Relaxed structures from a DFT study of Mn on Te's site in TeO2 (P41212)

They can include metastable forms and reference structures, such as a clean host or a free molecule. Learned potentials proposed many of the starting structures, and made any amorphous part.

A periodic cell (1 Mn, 32 O and 15 Te atoms, charge -1, net moment 4 μB), relaxed in DD-RSH-CAM with forces of up to 0.16 eV/Å left:
48
Lattice="-9.6885 0 0 0 -9.6885 0 -4.8443 -4.8443 7.7035" pbc="T T T"
Te -4.665 -9.525 0.002
Mn -9.202 -9.201 0.001
Te -9.525 -4.663 0
Te -4.665 -4.664 0.001
O -3.109 -1.118 0.537
O -8.153 -1.023 0.505
O -8.089 -6.032 0.603
O -3.112 -5.989 0.553
O -4.151 -8.39 1.368
O -8.997 -3.531 1.364
O -4.125 -3.546 1.364
O -9.019 -8.368 1.643
Te -7.532 -2.138 1.839
Te -2.583 -7.116 1.926
Te -2.576 -2.216 1.926
Te -7.552 -7.165 1.987
O -11.039 -10.367 2.5
O -6.177 -10.333 2.471
O -10.904 -5.59 2.451
O -6.11 -5.513 2.463
O -8.604 -11.393 3.269
O -3.757 -11.424 3.267
O -3.67 -6.589 3.311
O -8.492 -6.531 3.456
Te -5.018 -5.031 3.844
Te -9.875 -9.862 3.861
Te -5.033 -9.877 3.852
Te -9.849 -5.005 3.853
O -11.376 -3.65 4.249
O -6.58 -8.604 4.438
O -11.435 -8.516 4.394
O -6.549 -3.761 4.436
O -10.358 -10.956 5.239
O -5.488 -11.022 5.232
O -5.522 -6.197 5.202
O -10.434 -6.063 5.254
Te -12.011 -12.396 5.717
Te -11.961 -7.428 5.778
Te -7.061 -7.42 5.777
Te -6.983 -12.376 5.865
O -13.215 -4.174 6.062
O -13.237 -8.995 6.335
O -8.392 -8.968 6.341
O -8.378 -4.152 6.341
O -10.879 -12.933 7.102
O -5.869 -12.998 7.199
O -10.836 -7.957 7.152
O -5.964 -7.953 7.167

A periodic cell (1 Mn, 32 O and 15 Te atoms, charge -2, net moment 5 μB), relaxed in DD-RSH-CAM with forces of up to 0.14 eV/Å left:
48
Lattice="-9.6885 0 0 0 -9.6885 0 -4.8443 -4.8443 7.7035" pbc="T T T"
Mn -9.413 -9.413 0
Te -9.506 -4.71 0.011
Te -4.647 -4.647 0
O -8.081 -1.245 0.508
O -3.08 -1.085 0.543
O -8.088 -6.03 0.589
O -3.104 -5.967 0.554
O -4.162 -8.368 1.343
O -9 -3.626 1.423
O -4.1 -3.517 1.352
O -8.978 -8.368 1.667
Te -2.583 -7.109 1.918
Te -7.498 -2.267 1.882
Te -2.551 -2.192 1.923
Te -7.58 -7.204 1.973
O -6.056 -5.445 2.438
O -11 -10.358 2.498
O -6.169 -10.364 2.481
O -10.885 -5.6 2.451
O -8.598 -11.435 3.281
O -3.732 -11.411 3.271
O -3.654 -6.559 3.304
O -8.455 -6.495 3.461
Te -5.02 -4.97 3.847
Te -9.814 -9.864 3.857
Te -5.035 -9.879 3.853
Te -9.836 -4.991 3.853
O -11.34 -3.61 4.243
O -6.567 -8.576 4.433
O -11.403 -8.498 4.4
O -6.591 -3.752 4.422
O -5.519 -11.013 5.224
O -5.514 -6.154 5.206
O -10.29 -10.9 5.265
O -10.445 -6.04 5.255
Te -12.048 -12.424 5.731
Te -7.111 -12.342 5.823
Te -11.954 -7.426 5.787
Te -7.036 -7.394 5.781
O -13.212 -4.134 6.037
O -8.471 -4.154 6.281
O -13.212 -9.006 6.362
O -8.361 -8.944 6.352
O -10.874 -12.931 7.115
O -10.811 -7.947 7.149
O -6.089 -12.925 7.196
O -5.929 -7.924 7.161
Te -9.555 -14.35 7.694

A periodic cell (1 Mn, 32 O and 15 Te atoms, charge -3, net moment 2 μB), relaxed in DD-RSH-CAM with forces of up to 0.16 eV/Å left:
48
Lattice="-9.6885 0 0 0 -9.6885 0 -4.8443 -4.8443 7.7035" pbc="T T T"
Te -9.611 -4.596 0.044
O -7.929 -0.918 0.199
O -3.094 -6.004 0.568
O -2.933 -1.09 0.6
O -8.21 -5.884 0.73
O -4.118 -8.426 1.34
O -4.133 -3.5 1.288
O -9.206 -3.417 1.4
O -9.033 -8.437 1.539
Te -7.639 -7.198 1.933
Te -2.568 -7.135 1.925
Te -7.731 -1.886 1.881
Te -2.543 -2.255 1.967
O -6.172 -10.232 2.447
O -6.158 -5.553 2.43
O -10.923 -5.599 2.488
O -10.946 -10.585 2.702
O -3.798 -11.405 3.229
O -3.689 -6.62 3.286
O -8.528 -6.662 3.46
O -8.524 -11.494 3.826
Te -5.019 -9.847 3.831
Te -5.054 -5.012 3.77
Te -9.863 -4.981 3.878
Te -9.784 -9.985 4.045
O -11.252 -3.636 4.298
O -6.587 -8.593 4.421
O -11.46 -8.474 4.377
O -6.535 -3.752 4.399
O -5.573 -6.189 5.127
O -5.507 -11.003 5.185
O -10.42 -6.041 5.289
O -10.447 -10.777 5.544
Te -7.093 -7.378 5.723
O -3.616 -4.368 5.741
Te -12.13 -12.542 5.845
Te -6.975 -12.373 5.835
Te -11.988 -7.412 5.762
O -8.391 -8.986 6.318
O -8.276 -4.238 6.336
O -13.279 -8.953 6.399
O -10.755 -13.106 7.026
O -5.765 -12.961 7.098
O -10.819 -7.98 7.093
O -6.008 -7.882 7.12
Mn -13.873 -13.965 7.514
Te -9.441 -14.443 7.688
Te -9.563 -9.48 7.661

A periodic cell (1 Mn, 32 O and 15 Te atoms, charge -3, net moment 4 μB), relaxed in DD-RSH-CAM with forces of up to 0.19 eV/Å left:
48
Lattice="-9.6885 0 0 0 -9.6885 0 -4.8443 -4.8443 7.7035" pbc="T T T"
Te -4.71 -9.515 0.014
Te -9.533 -4.675 0.02
O -7.944 -1.375 0.126
O -8.161 -6.025 0.618
O -3.075 -5.945 0.586
O -3.02 -1.033 0.588
O -4.172 -8.341 1.333
O -4.133 -3.45 1.293
O -9.096 -3.569 1.44
O -8.886 -8.484 1.567
Te -7.637 -2.121 1.826
Te -7.598 -7.233 1.949
Te -2.582 -7.085 1.95
Te -2.536 -2.219 1.923
O -6.094 -10.276 2.439
O -10.905 -5.57 2.487
O -6.131 -5.448 2.451
O -10.89 -10.534 2.565
O -3.697 -11.407 3.284
O -3.698 -6.522 3.293
O -8.519 -6.577 3.44
O -8.616 -11.575 3.785
Te -4.992 -9.865 3.844
Te -5.075 -4.932 3.828
Te -9.801 -4.989 3.861
Te -9.733 -10.022 3.963
O -11.431 -8.442 4.323
O -11.243 -3.515 4.258
O -6.539 -8.546 4.423
O -6.619 -3.755 4.448
O -5.508 -11.002 5.2
O -5.541 -6.117 5.207
O -10.44 -5.974 5.282
O -10.441 -10.757 5.483
Te -12.068 -12.432 5.742
Te -11.971 -7.414 5.737
Te -7.052 -7.386 5.768
Te -7.094 -12.342 5.859
O -13.218 -4.173 5.906
O -8.309 -8.983 6.341
O -8.498 -4.123 6.297
O -13.211 -8.997 6.395
O -10.742 -7.974 7.022
O -10.959 -13 7.155
O -6.029 -13.005 7.175
O -5.931 -7.871 7.15
Mn -14.205 -14.369 7.6
Te -9.525 -9.448 7.662

A periodic cell (1 Mn, 32 O and 15 Te atoms, charge -3, net moment 4 μB), relaxed in DD-RSH-CAM with forces of up to 0.13 eV/Å left:
48
Lattice="-9.6885 0 0 0 -9.6885 0 -4.8443 -4.8443 7.7035" pbc="T T T"
Te -9.612 -4.598 0.041
O -7.903 -0.926 0.187
O -3.096 -6.002 0.569
O -2.932 -1.094 0.6
O -8.206 -5.879 0.729
O -4.12 -8.429 1.344
O -4.137 -3.498 1.292
O -9.206 -3.418 1.398
O -9.035 -8.428 1.544
Te -7.638 -7.197 1.931
Te -2.572 -7.132 1.925
Te -7.729 -1.887 1.872
Te -2.541 -2.255 1.971
O -6.176 -10.233 2.444
O -6.155 -5.547 2.428
O -10.923 -5.602 2.49
O -10.949 -10.581 2.698
O -3.799 -11.402 3.231
O -3.69 -6.62 3.287
O -8.524 -6.655 3.459
O -8.526 -11.488 3.819
Te -5.025 -9.847 3.831
Te -5.054 -5.013 3.772
Te -9.861 -4.983 3.878
Te -9.783 -9.986 4.04
O -11.253 -3.637 4.3
O -6.593 -8.594 4.42
O -11.461 -8.472 4.378
O -6.537 -3.754 4.401
O -5.573 -6.19 5.129
O -5.513 -11.007 5.181
O -10.417 -6.042 5.291
O -10.447 -10.781 5.539
Te -7.094 -7.38 5.724
O -13.297 -4.372 5.749
Te -12.123 -12.544 5.845
Te -6.976 -12.375 5.839
Te -11.99 -7.411 5.763
O -8.399 -8.982 6.318
O -8.275 -4.243 6.338
O -13.285 -8.952 6.394
O -10.749 -13.103 7.025
O -5.761 -12.962 7.096
O -10.826 -7.98 7.099
O -6.013 -7.885 7.122
Mn -13.868 -13.967 7.519
Te -9.439 -14.444 7.689
Te -9.566 -9.476 7.665

A periodic cell (1 Mn, 32 O and 15 Te atoms, charge -3, net moment 6 μB), relaxed in DD-RSH-CAM with forces of up to 0.20 eV/Å left:
48
Lattice="-9.6885 0 0 0 -9.6885 0 -4.8443 -4.8443 7.7035" pbc="T T T"
Te -4.712 -9.512 0.013
Te -9.532 -4.676 0.022
O -7.952 -1.376 0.127
O -8.159 -6.026 0.616
O -3.077 -5.944 0.587
O -3.021 -1.033 0.588
O -4.172 -8.341 1.334
O -4.133 -3.45 1.295
O -9.096 -3.574 1.444
O -8.886 -8.486 1.564
Te -7.637 -2.121 1.827
Te -7.598 -7.235 1.947
Te -2.582 -7.084 1.95
Te -2.535 -2.218 1.923
O -6.093 -10.277 2.439
O -10.906 -5.57 2.487
O -6.131 -5.449 2.451
O -10.884 -10.535 2.562
O -3.694 -11.405 3.285
O -3.697 -6.521 3.294
O -8.522 -6.58 3.437
O -8.609 -11.576 3.785
Te -4.992 -9.865 3.844
Te -5.076 -4.932 3.829
Te -9.8 -4.99 3.86
Te -9.73 -10.021 3.96
O -11.429 -8.441 4.324
O -11.241 -3.516 4.258
O -6.54 -8.546 4.423
O -6.622 -3.756 4.448
O -5.508 -11.003 5.198
O -5.542 -6.116 5.208
O -10.44 -5.975 5.281
O -10.438 -10.757 5.479
Te -12.067 -12.431 5.741
Te -11.971 -7.414 5.738
Te -7.052 -7.387 5.768
Te -7.097 -12.341 5.858
O -13.217 -4.173 5.907
O -8.309 -8.983 6.343
O -8.5 -4.122 6.297
O -13.21 -8.997 6.396
O -10.742 -7.974 7.023
O -10.957 -12.995 7.155
O -6.031 -13.003 7.174
O -5.931 -7.871 7.152
Mn -14.208 -14.364 7.597
Te -9.525 -9.448 7.664

A periodic cell (32 O and 16 Te atoms), relaxed in DD-RSH-CAM with forces of up to 0.11 eV/Å left:
48
Lattice="-9.6885 0 0 0 -9.6885 0 -4.8443 -4.8443 7.7035" pbc="T T T"
Te -9.495 -9.494 0.015
Te -4.646 -9.497 0.019
Te -4.646 -4.658 0.023
Te -9.492 -4.646 0.016
O -7.962 -5.966 0.556
O -3.118 -5.969 0.569
O -7.964 -1.123 0.571
O -3.118 -1.125 0.561
O -8.976 -8.381 1.399
O -4.128 -8.39 1.406
O -8.974 -3.544 1.409
O -4.128 -3.542 1.405
Te -7.447 -7.078 1.941
Te -7.44 -2.234 1.949
Te -2.597 -2.237 1.944
Te -2.598 -7.077 1.956
O -10.979 -10.371 2.49
O -6.133 -10.37 2.492
O -10.987 -5.526 2.497
O -6.135 -5.526 2.49
O -8.553 -11.409 3.332
O -3.71 -11.412 3.325
O -8.558 -6.56 3.322
O -3.718 -6.572 3.334
Te -9.863 -9.859 3.868
Te -5.015 -9.861 3.869
Te -9.865 -5.01 3.87
Te -5.026 -5.011 3.867
O -6.558 -8.555 4.419
O -11.406 -8.544 4.41
O -11.405 -3.703 4.413
O -6.569 -3.695 4.395
O -10.372 -10.968 5.254
O -5.523 -10.974 5.253
O -10.366 -6.123 5.255
O -5.538 -6.118 5.252
Te -11.916 -12.283 5.8
Te -7.074 -12.28 5.793
Te -11.916 -7.435 5.798
Te -7.077 -7.442 5.801
O -13.221 -8.968 6.342
O -8.367 -8.983 6.349
O -13.213 -4.135 6.345
O -8.368 -4.128 6.346
O -10.795 -12.805 7.175
O -5.949 -12.81 7.162
O -10.794 -7.967 7.17
O -5.951 -7.953 7.178

A periodic cell (1 Mn, 32 O and 15 Te atoms, charge +3), relaxed in HSE06 with forces of up to 0.25 eV/Å left:
48
Lattice="-9.6885 0 0 0 -9.6885 0 -4.8443 -4.8443 7.7035" pbc="T T T"
Te -4.634 -4.688 0.007
Te -9.386 -4.739 0.105
O -9.673 -1.155 0.217
O -3.023 -6.142 0.474
O -3.181 -1.243 0.499
O -7.838 -6.073 0.555
O -9.118 -8.636 0.91
O -4.087 -8.475 1.49
O -4.072 -3.742 1.502
O -8.871 -3.722 1.594
Te -7.307 -7.067 2.05
Te -2.534 -7.132 1.974
Te -2.58 -2.202 1.998
Te -7.353 -2.397 2.381
O -11.23 -10.22 2.561
O -11.114 -5.481 2.557
O -6.183 -5.545 2.635
O -6.271 -10.389 2.665
O -8.701 -6.724 3.218
O -3.831 -11.491 3.349
O -8.771 -11.358 3.295
O -3.773 -6.607 3.377
Te -9.959 -9.686 3.792
Te -4.777 -5.004 3.784
Te -4.974 -9.845 3.927
Te -9.86 -5.022 3.868
O -6.809 -3.289 4.051
O -11.442 -8.41 4.419
O -6.422 -8.308 4.409
O -11.268 -3.536 4.383
O -10.373 -10.753 5.314
O -10.378 -6.067 5.334
O -5.582 -10.862 5.38
O -5.451 -5.603 5.445
Te -11.743 -12.105 5.799
Te -7.198 -12.134 5.798
Te -7.106 -7.464 5.926
Te -11.872 -7.41 5.932
O -8.292 -9.006 6.316
O -13.057 -4.386 6.26
O -8.298 -4.114 6.289
O -13.098 -9.026 6.419
O -5.88 -12.953 6.874
Mn -4.757 -4.617 7.044
O -10.642 -12.666 7.187
O -5.865 -7.984 7.225
O -10.661 -7.943 7.254
Te -9.449 -14.328 7.699

A periodic cell (1 Mn, 32 O and 15 Te atoms, charge +2, net moment 1 μB), relaxed in HSE06 with forces of up to 0.11 eV/Å left:
48
Lattice="-9.6885 0 0 0 -9.6885 0 -4.8443 -4.8443 7.7035" pbc="T T T"
Te -4.651 -9.559 0.017
Te -4.674 -4.66 0.008
Te -9.559 -4.635 0.071
O -8.464 -1.021 0.219
O -8.066 -6.147 0.497
O -3.102 -6.091 0.528
O -3.189 -1.196 0.521
O -8.943 -8.537 1.533
O -4.183 -8.458 1.461
O -4.119 -3.646 1.481
O -8.965 -3.685 1.562
Te -2.571 -7.176 1.943
Te -7.587 -7.18 1.955
Te -2.583 -2.237 1.974
O -6.166 -5.747 2.426
Te -7.368 -2.409 2.407
O -11.137 -10.233 2.473
O -11.013 -5.588 2.496
O -6.191 -10.482 2.648
O -3.711 -11.478 3.419
O -8.74 -11.362 3.381
O -8.591 -6.661 3.424
O -3.72 -6.636 3.384
Te -9.984 -9.735 3.836
Te -4.944 -5.17 3.768
Te -9.873 -5.02 3.865
Te -4.98 -9.862 3.963
O -6.802 -3.362 4.104
O -11.294 -3.519 4.212
O -6.518 -8.476 4.388
O -11.48 -8.394 4.415
O -10.561 -10.808 5.317
O -10.488 -5.982 5.345
O -5.562 -5.989 5.305
O -5.497 -10.924 5.411
Te -11.919 -12.291 5.703
Te -7.102 -7.426 5.831
Te -7.105 -12.221 5.905
Te -11.975 -7.394 5.922
O -13.297 -3.962 5.908
O -8.355 -9.014 6.323
O -8.42 -4.106 6.301
O -13.21 -8.982 6.399
O -5.964 -13.021 7.122
O -10.936 -12.858 7.166
O -10.759 -7.921 7.239
O -5.956 -7.922 7.235
Mn -14.099 -14.118 7.504

A periodic cell (1 Mn, 32 O and 15 Te atoms, charge +1, net moment 2 μB), relaxed in HSE06:
48
Lattice="-9.6885 0 0 0 -9.6885 0 -4.8443 -4.8443 7.7035" pbc="T T T"
Te -4.726 -9.527 0.022
Mn -9.293 -9.293 0
Te -4.652 -4.652 0.001
O -3.129 -1.173 0.446
O -7.928 -5.953 0.509
O -3.121 -6.045 0.507
O -8.299 -1.12 0.481
O -4.14 -8.473 1.447
O -8.947 -8.375 1.385
O -9.035 -3.608 1.42
O -4.084 -3.568 1.415
Te -7.614 -2.215 1.831
Te -7.386 -7.065 1.931
Te -2.569 -7.117 1.944
Te -2.556 -2.202 1.887
O -6.164 -10.365 2.426
O -10.965 -10.32 2.368
O -10.959 -5.54 2.443
O -6.072 -5.515 2.458
O -8.611 -11.434 3.332
O -3.669 -11.311 3.307
O -8.507 -6.575 3.343
O -3.688 -6.605 3.355
Te -9.864 -9.819 3.811
Te -5.074 -9.918 3.852
Te -9.851 -5.006 3.852
Te -4.975 -5.02 3.893
O -11.449 -8.531 4.35
O -6.467 -8.512 4.397
O -6.589 -3.766 4.372
O -11.42 -3.662 4.361
O -10.36 -10.915 5.246
O -5.522 -11.007 5.278
O -10.385 -6.114 5.261
O -5.476 -6.119 5.336
Te -11.909 -12.229 5.774
Te -11.962 -7.412 5.761
Te -7.046 -7.4 5.817
Te -7.059 -12.458 5.873
O -13.318 -8.984 6.257
O -8.412 -8.928 6.29
O -8.451 -4.191 6.285
O -13.218 -4.103 6.319
O -5.964 -13.143 7.223
O -10.797 -12.772 7.194
O -10.889 -7.965 7.198
O -6.017 -7.973 7.258
Te -14.371 -9.57 7.681

A periodic cell (1 Mn, 32 O and 15 Te atoms, charge -3, net moment 4 μB), relaxed in HSE06 with forces of up to 0.11 eV/Å left:
48
Lattice="-9.6885 0 0 0 -9.6885 0 -4.8443 -4.8443 7.7035" pbc="T T T"
Te -4.724 -9.541 0.018
Te -9.56 -4.7 0.018
O -7.976 -1.364 0.098
O -8.15 -6.062 0.587
O -3.063 -5.977 0.558
O -3.008 -1.062 0.552
O -4.143 -3.478 1.325
O -4.175 -8.371 1.367
O -9.099 -3.593 1.465
O -8.883 -8.537 1.574
Te -7.636 -2.12 1.815
Te -2.554 -7.117 1.946
Te -2.509 -2.241 1.919
Te -7.575 -7.267 1.955
O -6.075 -10.267 2.418
O -6.124 -5.451 2.427
O -10.862 -10.512 2.536
O -10.889 -5.558 2.464
O -3.675 -11.417 3.306
O -3.679 -6.545 3.31
O -8.509 -6.601 3.464
O -8.601 -11.584 3.803
Te -4.966 -9.84 3.842
Te -5.055 -4.916 3.816
Te -9.784 -4.967 3.863
Te -9.712 -9.991 3.968
O -11.247 -3.49 4.24
O -11.427 -8.434 4.304
O -6.549 -8.522 4.4
O -6.627 -3.728 4.419
O -5.487 -10.971 5.23
O -5.521 -6.092 5.236
O -10.442 -5.956 5.305
O -10.431 -10.737 5.507
Te -12.083 -12.393 5.74
Te -11.998 -7.397 5.735
Te -7.07 -7.359 5.77
Te -7.103 -12.318 5.864
O -13.247 -4.154 5.901
O -8.327 -8.991 6.324
O -8.511 -4.128 6.277
O -13.239 -9.018 6.362
O -10.772 -7.966 7.053
O -10.972 -12.974 7.188
O -6.034 -12.994 7.205
O -5.955 -7.865 7.182
Mn -14.228 -14.367 7.582
Te -9.549 -9.475 7.665

A periodic cell (1 Mn, 32 O and 15 Te atoms, charge +3), relaxed in DD-RSH-CAM with forces of up to 0.30 eV/Å left:
48
Lattice="-9.6885 0 0 0 -9.6885 0 -4.8443 -4.8443 7.7035" pbc="T T T"
Te -4.636 -4.615 0.038
O -0.522 -0.69 0.026
Te -9.395 -4.524 0.074
O -3.073 -5.936 0.527
O -7.814 -5.892 0.584
O -3.139 -1.098 0.576
O -9.062 -8.513 1.168
O -4.082 -8.347 1.344
O -8.809 -3.297 1.358
O -4.102 -3.554 1.458
Te -2.519 -7.088 1.841
Te -7.254 -6.942 1.973
Te -2.6 -2.213 1.964
O -6.177 -10.616 2.535
O -11.022 -5.532 2.525
O -6.022 -5.519 2.508
Te -7.13 -2.673 2.49
O -10.999 -10.387 2.625
O -3.649 -6.682 3.292
O -8.52 -6.567 3.255
O -3.718 -11.425 3.368
O -8.35 -11.633 3.683
Te -5.049 -9.899 3.873
Te -9.91 -9.74 3.917
Te -4.753 -5.225 3.872
Te -9.871 -5.03 3.876
O -6.616 -8.608 4.341
O -6.577 -3.542 4.28
O -11.369 -3.68 4.446
O -11.326 -8.531 4.478
O -5.461 -6.266 5.165
O -5.615 -10.971 5.271
O -10.311 -10.913 5.336
O -10.329 -6.149 5.263
Te -7.285 -12.114 5.665
Te -11.764 -12.127 5.755
Te -7.065 -7.499 5.761
Te -11.874 -7.418 5.883
O -8.36 -4.084 6.242
O -8.44 -8.952 6.288
O -13.163 -8.948 6.32
O -13.45 -4.198 6.401
O -6.031 -12.815 7.1
O -5.976 -8.097 7.131
O -10.836 -12.81 7.177
O -10.783 -7.899 7.276
Mn -4.825 -13.849 7.532
Te -9.423 -14.335 7.677

A periodic cell (1 Mn, 32 O and 15 Te atoms, charge +3), relaxed in DD-RSH-CAM with forces of up to 0.19 eV/Å left:
48
Lattice="-9.6885 0 0 0 -9.6885 0 -4.8443 -4.8443 7.7035" pbc="T T T"
Te -9.317 -4.775 0.141
O -9.544 -1.427 0.335
O -3.096 -6.037 0.493
O -3.182 -1.203 0.491
O -7.797 -6.064 0.563
O -9.023 -8.672 0.972
O -4.07 -8.423 1.408
O -4.163 -3.661 1.445
O -8.828 -3.807 1.642
Te -2.569 -7.088 1.909
Te -2.646 -2.188 1.975
Te -7.321 -7.053 2.056
Te -7.374 -2.395 2.416
O -11.205 -10.274 2.492
O -11.142 -5.485 2.549
O -6.338 -10.384 2.727
O -6.238 -5.556 2.724
O -8.741 -6.715 3.156
O -8.826 -11.38 3.263
O -3.865 -11.444 3.308
O -3.801 -6.572 3.296
Te -4.767 -4.98 3.719
Te -9.988 -9.737 3.754
Te -9.886 -5.049 3.839
Te -5.024 -9.847 3.94
O -6.823 -3.243 4.07
O -11.475 -8.488 4.389
O -11.3 -3.596 4.382
O -6.402 -8.312 4.472
O -10.405 -6.138 5.245
O -10.413 -10.801 5.253
O -5.594 -10.867 5.368
O -5.235 -5.471 5.445
Te -11.729 -12.149 5.769
Te -7.231 -12.081 5.811
Te -11.873 -7.434 5.86
Te -7.075 -7.491 5.976
O -8.368 -4.066 6.244
O -8.273 -8.963 6.341
O -13.073 -9.02 6.472
O -12.65 -4.574 6.566
O -6.058 -12.828 6.985
O -10.644 -7.934 7.149
Mn -4.753 -4.485 7.051
O -10.664 -12.66 7.179
O -5.847 -7.992 7.266
Te -9.448 -14.298 7.661
Te -9.502 -9.486 7.679

A periodic cell (1 Mn, 32 O and 15 Te atoms, charge +2, net moment 1 μB), relaxed in DD-RSH-CAM with forces of up to 0.14 eV/Å left:
48
Lattice="-9.6885 0 0 0 -9.6885 0 -4.8443 -4.8443 7.7035" pbc="T T T"
Te -4.657 -4.645 0.023
Te -9.441 -4.675 0.092
O -0.098 -0.99 0.153
O -3.079 -6.062 0.53
O -3.202 -1.149 0.544
O -7.885 -6.009 0.553
O -8.927 -8.523 1.252
O -4.114 -8.418 1.417
O -8.909 -3.597 1.495
O -4.098 -3.627 1.455
Te -2.555 -7.139 1.921
Te -7.39 -7.084 1.966
Te -2.602 -2.198 1.956
O -11.113 -10.3 2.546
O -6.143 -5.576 2.534
Te -7.292 -2.519 2.459
O -11.089 -5.557 2.557
O -6.184 -10.559 2.655
O -8.649 -11.389 3.34
O -3.733 -6.674 3.333
O -8.618 -6.637 3.261
O -3.739 -11.459 3.36
Te -9.913 -9.752 3.812
Te -4.856 -5.2 3.826
Te -9.895 -5.058 3.881
Te -5.002 -9.922 3.956
O -6.82 -3.375 4.173
O -6.531 -8.573 4.426
O -11.342 -3.643 4.421
O -11.416 -8.526 4.462
O -10.303 -10.881 5.256
O -10.387 -6.138 5.291
O -5.53 -6.07 5.276
O -5.545 -11.007 5.361
Te -11.77 -12.125 5.751
Te -7.228 -12.137 5.829
Te -7.072 -7.508 5.84
Te -11.907 -7.459 5.891
O -8.378 -8.994 6.333
O -13.21 -4.097 6.311
O -8.377 -4.067 6.283
O -13.177 -8.989 6.395
O -6.07 -12.907 7.08
O -10.747 -12.727 7.165
O -5.954 -8.077 7.191
O -10.756 -7.963 7.245
Mn -14.342 -13.847 7.475
Te -9.479 -14.317 7.691

A periodic cell (1 Mn, 32 O and 15 Te atoms, charge +1, net moment 2 μB), relaxed in DD-RSH-CAM with forces of up to 0.16 eV/Å left:
48
Lattice="-9.6885 0 0 0 -9.6885 0 -4.8443 -4.8443 7.7035" pbc="T T T"
Te -4.697 -9.506 0.027
Mn -9.282 -9.282 0
Te -4.632 -4.632 0.001
O -3.128 -6.004 0.541
O -7.952 -5.935 0.536
O -8.276 -1.074 0.514
O -3.128 -1.146 0.485
O -4.133 -8.443 1.424
O -8.987 -8.335 1.433
O -9.039 -3.572 1.383
O -4.086 -3.534 1.388
Te -7.64 -2.201 1.825
Te -2.592 -7.088 1.944
Te -7.418 -7.043 1.931
Te -2.583 -2.184 1.899
O -6.18 -10.376 2.448
O -11.004 -10.339 2.41
O -10.983 -5.547 2.472
O -6.1 -5.526 2.483
O -8.637 -11.415 3.295
O -3.703 -11.285 3.294
O -8.525 -6.556 3.326
O -3.712 -6.593 3.33
Te -9.895 -9.839 3.813
Te -5.101 -9.945 3.852
Te -4.996 -5.05 3.891
Te -9.872 -5.027 3.852
O -11.436 -8.555 4.374
O -6.441 -8.546 4.41
O -6.57 -3.791 4.409
O -11.401 -3.68 4.377
O -10.371 -10.943 5.221
O -10.392 -6.137 5.233
O -5.532 -11.024 5.257
O -5.496 -6.159 5.295
Te -11.887 -12.261 5.773
Te -11.932 -7.436 5.761
Te -7.029 -7.427 5.805
Te -7.045 -12.483 5.879
O -13.287 -8.978 6.28
O -8.378 -8.93 6.317
O -8.415 -4.195 6.322
O -13.177 -4.144 6.271
O -5.917 -13.119 7.19
O -10.778 -12.795 7.167
O -10.849 -7.971 7.163
O -5.99 -7.972 7.219
Te -14.351 -9.541 7.676

A periodic cell (1 Mn, 32 O and 15 Te atoms, charge +2, atomic moments summing to 0.9 μB), relaxed in r2SCAN with forces of up to 0.27 eV/Å left:
48
Lattice="-9.6885 0 0 0 -9.6885 0 -4.8443 -4.8443 7.7035" pbc="T T T"
Te -4.675 -9.535 0.002
Te -4.685 -4.685 0.011
Te -9.493 -4.685 0.09
O -9.365 -1.027 0.199
O -3.02 -6.111 0.456
O -7.802 -5.921 0.51
O -3.156 -1.193 0.482
O -9.029 -8.301 1.185
O -4.115 -8.462 1.44
O -4.073 -3.664 1.465
O -8.981 -3.605 1.551
Te -2.515 -7.173 1.918
Te -2.552 -2.236 1.949
Te -7.294 -7.02 1.952
Te -7.326 -2.497 2.409
O -11.119 -10.246 2.542
O -11.088 -5.52 2.544
O -6.082 -5.476 2.46
O -6.194 -10.506 2.631
O -3.738 -6.693 3.322
O -8.556 -6.594 3.271
O -3.75 -11.507 3.356
O -8.659 -11.437 3.459
Te -4.795 -5.12 3.833
Te -9.91 -9.721 3.855
Te -9.875 -4.997 3.892
Te -4.975 -9.902 3.967
O -6.774 -3.448 4.115
O -6.546 -8.566 4.421
O -11.465 -8.471 4.449
O -11.385 -3.616 4.412
O -5.507 -6.071 5.246
O -10.348 -10.833 5.338
O -10.359 -6.118 5.325
O -5.503 -11.038 5.4
Te -7.207 -12.22 5.821
Te -11.856 -12.123 5.798
Te -7.094 -7.452 5.836
Te -11.959 -7.386 5.906
O -8.486 -4.121 6.206
O -13.263 -8.957 6.345
O -8.433 -8.99 6.275
O -13.27 -4.038 6.298
O -6.119 -13.269 7.008
O -10.811 -12.735 7.235
O -6.033 -8.068 7.266
O -10.819 -7.936 7.298
Mn -14.31 -14.016 7.57
